At the GFN1-xTB (tight binding) level, normal spinel magnesium gallate (under biaxial strain of -3% in the (001) plane, other dimensions fixed) shows a strain-induced change in total energy of 14.80 meV/atom and a mean in-plane stress (negative in compression) of -7.699 GPa. At the DFT-PBE level, B4N3P (Cm) (+1.5% biaxial strain in the (001) plane, other dimensions held) shows a hole eff. mass (directional harmonic avg.) of 0.380 m0, a strain-induced change in total energy of 7.059 meV/atom and a mean in-plane stress (negative in compression) of 9.833 GPa. According to DFT (LDA), lanthanum zinc titanate (R-3) (under biaxial strain of -3% in the (0001) plane, other dimensions fixed) (remark: doubtful) has an effective mass of electrons of 3.14 m0. At the DFT-PBE level, CdZn4Se5 (I-4m2) (-2.4% biaxial strain in the (001) plane) shows an a-axis length of 4.013 angstrom, a cell length c of 30.11 angstrom, a calculated density of 5.267 g/cc, an average nearest-neighbor distance ⟨d_NN⟩ of 2.491 angstrom, a shortest Cd nearest-neighbour distance of 2.650 angstrom and a maximum first-shell Cd–neighbour separation r_max of 2.650 angstrom. At the AM05 level, YAlBN3 (P3m1) shows a volume per atom of 11.1 Å³/atom. According to WC, Ga3PAsSb (P3m1) (remark: doubtful) has a density of electronic states g(E) within roughly 0.2 eV on either side of the Fermi level of 0.030 states/eV per atom. At the DFT (LDA) level, Ta3Cu (Pm-3m) shows a density of electronic states g(E) within roughly 0.2 eV on either side of the Fermi level of 1.155 states/eV per atom and an average band velocity magnitude at E_F of 3.733 10⁵ m/s. At the GFN1-xTB (tight binding) level, Si4C (Cm) (+0.5% (0001) biaxial strain) shows a strain-induced change in total energy of 0.518 meV/atom and a mean in-plane stress (negative in compression) of 1.025 GPa. According to GW (G₀W₀@PBE), ordered Ge0.5Si0.5O2 (Cmmm) (cell parameters taken from TiSiO4) has a calculated band gap of 4.79 eV. At the DFT-PBEsol level, RbAlPBr (Cc) (under biaxial strain of +1.5% in the (100) plane, other dimensions fixed) shows an average nearest-neighbor distance ⟨d_NN⟩ of 2.663 angstrom, a shortest Rb nearest-neighbour distance of 3.535 angstrom and a maximum first-shell Rb–neighbour separation r_max of 3.896 angstrom. According to HSEsol, a sheet of Ti2SSe2Te has a calculated band gap of 0.00 eV. According to DFT (LDA), ScGa2AlN4 (Pm) has an effective mass of electrons of 0.27 m0. According to DFT-PBE, Pd3Co3Sn2 (R-3m) has a net magnetic moment μ of 0.55 Bohr magnetons per atom. Experiment gives TiFe2 (P63/mmc) an ordered moment of 1.4 μB (for Fe, the largest, on the 6h site, at 4 K). According to DFT-PBE, C14 TiFe2 has a density of electronic states g(E) within roughly 0.4 eV on either side of the Fermi level of 1.121 states/eV per atom, a spin polarization near the Fermi level of -7.30 % and a maximum local spin moment of 1.718 μB. As measured, BiFeO3 (perovskite) has a saturation moment per atom of 0.01 μB (in a saturating field, 5 K, weak ferromagnetism of canted antiferromagnet, epitaxial film, SQUID magnetometry). According to rSCAN, rhombohedral bismuth ferrite (R3c) ([0001] axis strained uniaxially by +3%) (remark: not the ground state) has a net magnetic moment μ of 1.00 Bohr magnetons per atom. According to PBE+D3(BJ), B2NP (P3m1) (at 4 GPa) has an a-axis length of 2.669 angstrom, a cell length c of 17.97 angstrom, a calculated density of 2.992 g/cc, an average nearest-neighbor distance ⟨d_NN⟩ of 1.677 angstrom, a shortest B nearest-neighbour distance of 1.527 angstrom and a maximum first-shell B–neighbour separation r_max of 1.892 angstrom. At the PBE0@PBE level, SnZr2N4 (Imma) shows a calculated band gap of 3.11 eV. At the LAK level, GaAlAsSb (P3m1) (applied [1-100]–[0001] shear of +1.8%) shows a strain-induced change in total energy of 0.951 meV/atom and a shear stress component of 0.583 GPa. At the PBE+U level, GdTlW2O8 (C2/c) shows a maximum local spin moment of 6.840 μB. Measurements on unstrained CuO (C2/c) find a density of 6.4 g/cm³ (293 to 298 K). According to DFT-PBE, CuO (P42/mmc) (-1% uniaxial strain along [100]) has a cell length c of 5.175 angstrom, a calculated density of 5.903 g/cc, an average nearest-neighbor distance ⟨d_NN⟩ of 1.956 angstrom, a shortest O nearest-neighbour distance of 1.954 angstrom, a maximum first-shell O–neighbour separation r_max of 1.963 angstrom and a mean transverse strain ε_trans of 0.252 %. At the MACE-MPA-0 (machine-learned potential) level, W2MoCrN4 (P-3m1) shows an E_f of -0.35 eV atom⁻¹. At the LDA+U level, an atomically thin sheet of NiClI (biaxially strained in plane by -1%) shows a net magnetic moment μ of 0.67 Bohr magnetons per atom. At the rigid-ion Morse (force field) level, MgZnSnO4 (Imma) (+3% (001) biaxial strain) shows a volume per atom of 11.7 Å³/atom. According to CHGNet 0.3.0+D3(BJ) (machine-learned potential), Ga3Al2As3Sb2 (I-4m2) has a volume per atom of 24.6 Å³/atom.